ordered ZnGe0.5Si0.5N2 in P21, #4 | DFT-HSE06 | computed least direct gap 4.18 eV | computed band gap with spin-orbit coupling 4.18 eV
SbSe2 in C2/m, #12 | DFT-HSE06 | computed least direct gap 1.33 eV | computed band gap with spin-orbit coupling 1.17 eV
Zn2In2Se5 in R3m, #160 | DFT-HSE06 | computed least direct gap 0.54 eV
BaDyCuTe3 in Cmcm, #63 | DFT-HSE06 (remark: 4f levels left out) | computed least direct gap 1.44 eV | computed band gap with spin-orbit coupling 0.91 eV
chalcopyrite cadmium germanium arsenide in I-42d, #122 | DFT-HSE06 | computed least direct gap 0.52 eV; vs experiment: band gap = 0.57 eV
Ba5Ru2O9(O2) in C2/c, #15 | DFT-r2SCAN | computed least direct gap 1.52 eV
LaGaTeO6 in P-31c, #163 | DFT-HSE06 | computed least direct gap 5.40 eV
Ag2CdSiTe3S in Cm, #8 | r²SCAN+rVV10 | computed least direct gap 0.82 eV
Al2SnO5 in Cmcm, #63 | DFT-HSE06 | computed least direct gap 5.31 eV | density 4.81 g/cm³ | energy above competing phases 86 meV/atom
rhombohedral lanthanum oxyfluoride | DFT-r2SCAN | computed least direct gap 4.67 eV
GaGeSe in R-3m, #166 | r²SCANh | computed least direct gap 1.24 eV | density 4.95 g/cm³ | energy above competing phases 7 meV/atom
iseite (Mn2Mo3O8) | DFT-HSE06 | computed least direct gap 2.46 eV | computed band gap with spin-orbit coupling 2.41 eV
Ba2BiSbO6 in R-3, #148 | DFT-HSE06 | computed least direct gap 3.98 eV
TlAgSe in Pnma | DFT-HSE06 | computed least direct gap 1.22 eV | computed band gap with spin-orbit coupling 1.06 eV | density 8.64 g/cm³ | energy above competing phases 9 meV/atom; vs experiment: density = 8.93 g/cm³ (TiNiSi type, X-ray diffraction)
Li2ZnF4 in P4122 | PBE0 | computed least direct gap 8.45 eV | density 3.53 g/cm³ | energy above competing phases -1 meV/atom
AgIn2AsTe2 in I-4m2, #119 | DFT-HSE06 | computed least direct gap 0.49 eV | computed band gap with spin-orbit coupling 0.30 eV | density 5.75 g/cm³ | energy above competing phases 13 meV/atom
rhombohedral thulium carbodiimide | DFT-HSE06 (remark: 4f levels left out) | computed least direct gap 5.48 eV | computed band gap with spin-orbit coupling 5.36 eV
Pr2VO4(AsO4) in I-4m2, #119 | DFT-HSE06 (remark: 4f levels left out) | computed least direct gap 5.09 eV | computed band gap with spin-orbit coupling 5.08 eV
barium indium niobate (Ba2InNbO6) in Fm-3m, #225 | DFT-HSE06 | computed least direct gap 5.25 eV | computed band gap with spin-orbit coupling 5.20 eV | density 6.76 g/cm³ | energy above competing phases -55 meV/atom
MgCd2Se2S in Imm2 | DFT-HSE06 | computed least direct gap 2.24 eV | computed band gap with spin-orbit coupling 2.17 eV
Cu2MgSiTeSe3 in Cm | DFT-HSE06 | computed least direct gap 1.82 eV | computed band gap with spin-orbit coupling 1.73 eV
La4Ti5Si4O22 in C2/m, #12 | r²SCANh | computed least direct gap 0.64 eV | density 4.94 g/cm³ | energy above competing phases -11 meV/atom
CeGeO4 in I41/amd | DFT-HSE06 | computed least direct gap 3.43 eV | density 5.74 g/cm³ | energy above competing phases 14 meV/atom
CuGaOS in P4/nmm, #129 | DFT-HSE06 | computed least direct gap 0.48 eV | computed band gap with spin-orbit coupling 0.40 eV
Mg5Te3Se2 in I-4m2 | DFT-HSE06 | computed least direct gap 3.04 eV | computed band gap with spin-orbit coupling 2.77 eV
Rb3HgI5 in I4/mcm, #140 | HSEsol | computed least direct gap 3.09 eV | density 4.63 g/cm³
ordered Mg0.75Zn0.25O in Pm-3m, #221 | DFT-HSE06 | computed least direct gap 5.29 eV
Ba7VO2(O2)7 in Cm, #8 | PBE0 | computed least direct gap 3.91 eV | density 5.32 g/cm³ | energy above competing phases 231 meV/atom
Ca3NBr3 in P21/m, #11 | DFT-HSE06 | computed least direct gap 3.77 eV | computed band gap with spin-orbit coupling 3.76 eV
NaHg2O2I in P6222, #180 | DFT-HSE06 | computed least direct gap 2.70 eV | computed band gap with spin-orbit coupling 2.32 eV
CaLaMgTaO6 in P21, #4 | DFT-HSE06 | computed least direct gap 6.05 eV
Ba3V2O7 in I4/mmm | DFT-HSE06 | computed least direct gap 1.79 eV